Simulation summary

Q: What does PET-OMat-S (machine-learned potential) give for Zr₂TiN₃ (zirconium titanium nitride) (Immm)?
A: The volume is 11.4 A^3/atom.

Q: What does MACE-MPA-0 (machine-learned potential) give for NaBiS2 (P4/mmm)?
A: The volume is 23.4 A^3/atom.

Q: What does GFN1-xTB (tight binding) give for ordered Ge₀.₅Si₂Sn₀.₅C₂ (P3m1) (+1.6% biaxial strain in the (11-20) plane)?
A: The volume is 13.7 A^3/atom.

When Li2Se (Fm-3m) is measured, the volume is 18.05 Å³/atom (diffraction).
Q: What does PBE+D2 give for antifluorite Li₂Se?
A: The volume is 17.9 A^3/atom.

Task: estimate the DFT (PBEsol) result for K₃ClI₂ (P3̄m1) (+2.4% biaxial strain in the (11-20) plane).
Answer: volume 39.5 A^3/atom

Q: What does DFT (PBEsol) give for ordered In₀.₅Ga₀.₅AlO₃ (R3) (at 5 GPa)?
A: The volume is 9.6 A^3/atom.

Experimentally, unstrained Sc2H3P3O9 (P63/m) has a volume of 13.52 Å³/atom (293 K, diffraction).
Q: What does CHGNet 0.3.0+D3(BJ) (machine-learned potential) give for Sc₂H₃P₃O₉ (P6₃/m) (-0.75% biaxial strain in the (0001) plane)?
A: The volume is 13.0 A^3/atom.

Task: estimate the PET-OMat-S (machine-learned potential) result for RbVFeO6 (Imma).
Answer: volume 13.7 A^3/atom

Task: estimate the DFT (PBEsol) result for Cd₆RuPtC₂ (cadmium ruthenium platinum carbide) (P4/mmm).
Answer: volume 17.1 A^3/atom

Task: estimate the DFT (PBEsol) result for Bi₂SbTe₃ (P3̄m1) (-0.8% biaxial strain in the (0001) plane).
Answer: volume 31.2 A^3/atom

Q: What does DFT (PBEsol) give for ZnCoSiO₄ (Imma) (-1% biaxial strain in the (100) plane)?
A: The volume is 9.6 A^3/atom.

Q: What does PET-MAD-S 1.6 (machine-learned potential) give for Co₃NiSi₄ (cobalt nickel silicide) (R3) (at 4 GPa)?
A: The volume is 10.4 A^3/atom.

Q: What does DFT (PBEsol) give for InGaAlN₃ (indium gallium aluminum nitride) (Imm2)?
A: The volume is 12.3 A^3/atom.

Task: estimate the DFT (r2SCAN) result for Al₃B₃N₅P (Amm2).
Answer: volume 11.0 A^3/atom

Measurements on unstrained SnCsI3 (Pnma) find a volume of 43.59 Å³/atom (300 K, diffraction).
Task: estimate the DFT (PBEsol) result for cubic SnCsI₃ (-1.6% biaxial strain in the (111) plane).
Answer: volume 46.2 A^3/atom

Q: What does DFT (PBEsol) give for NbTi₂VO₈ (niobium titanium vanadium oxide) (Cm)?
A: The volume is 12.2 A^3/atom.